When GeSc2Se2Te2 (I-4m2) is calculated with DFT (LDA) (remark: doubtful: the gap is so narrow that the bands may be crossed or inverted), the calculated band gap is 0.13 eV.
As measured, unstrained CdCl2 (R-3m) has a band gap of 6.4 eV (single crystal, near-normal-incidence reflectance). When cadmium chloride (R-3m) (ε_biax = +2% in the (0001) plane) is calculated with GW (G₀W₀@PBE), the calculated smallest direct gap is 5.275 eV.
We ran DFT (LDA) on In2CS (R3m) (+1% biaxial strain in the (0001) plane) and found that its volume is 20.4 Å³/atom.
When ZrSiC2 (P3m1) is calculated with DFT-r2SCAN, the mean electron effective mass is 0.75 m_e.